Simulation summary

Formula, Symmetry, Functional, Result, measured
ScV3O9, C2/c, HSE06, theoretical min. direct gap 4.15 eV, -
Ag2GeS3, "Cc, No. 9", HSE06, theoretical min. direct gap 2.16 eV; theoretical Eg^SOC 2.03 eV, "Ag2GeS3 (Cmc21): smallest direct gap 2.13 eV (powder, UV-vis diffuse reflectance), band gap 2.04 eV (powder, UV-vis diffuse reflectance)"
wurtzite gallium phosphide, -, HSE06, theoretical min. direct gap 2.17 eV; theoretical Eg^SOC 2.14 eV, "GaP (P63mc): band gap 2.19 eV (nanostructure, film, 10 K, photoluminescence excitation)"
Ga2GeTe, "I-42d, No. 122", HSE06, theoretical min. direct gap 0.96 eV; theoretical Eg^SOC 0.77 eV; ρ 5.27 g/cc; formation energy ΔEcp relative to the most competing phases -18 meV/atom, -
HgMnAl4Se8, "P-4, No. 81", HSE06, theoretical min. direct gap 2.68 eV, -
Cd3(BO3)2, P-1, HSE06, theoretical min. direct gap 3.59 eV; theoretical Eg^SOC 3.35 eV, -
Ruddlesden-Popper Sr2TiO4, I4/mmm, r²SCAN, theoretical min. direct gap 2.57 eV, -
Ba3Y2O6, I4/mmm, HSE06, theoretical min. direct gap 3.99 eV; theoretical Eg^SOC 3.99 eV; ρ 5.57 g/cc; formation energy ΔEcp relative to the most competing phases 46 meV/atom, -
NiC2O4 (nickel oxalate), "P21/c, No. 14", HSE06, theoretical min. direct gap 5.31 eV; ρ 3.44 g/cc; formation energy ΔEcp relative to the most competing phases 85 meV/atom, -
BiInO4, "P2/c, No. 13", HSE06+D3, theoretical min. direct gap 1.44 eV; theoretical Eg^SOC 1.48 eV; ρ 8.49 g/cc; formation energy ΔEcp relative to the most competing phases 41 meV/atom, -
olivine-type Ca2SiSe4, -, HSE06, theoretical min. direct gap 3.46 eV; theoretical Eg^SOC 3.42 eV, -
Ag2ZnGeS4, "I-42m, No. 121", HSE06, theoretical min. direct gap 1.75 eV, band gap 2.5 eV (tetragonal)